Calculated properties

Formula; Symmetry; Theory; Remark; Result; measured
Mn₂OS; P2₁/m, No. 11; DFT-PBEsol; -; "d_min(O–first shell) 2.057 Å; longest O bond length in the first coordination shell 2.194 Å"; -
FeCl2; C2/m; rev-vdW-DF2; not the ground state; volume 20.6 Å^3/atom; FeCl2 (R-3m): volume = 21.91 Å³/atom (diffraction)
MoSi₄Zr₃; Pm, No. 6; PET-OMat-S (machine-learned potential); without LO-TO splitting; highest-frequency Γ mode without LO–TO splitting 397 cm^-1; -
LiP₃TaTl; Ama2, No. 40; PET-MAD-S 1.6 (machine-learned potential); without LO-TO splitting; highest-frequency Γ mode without LO–TO splitting 393 cm^-1; -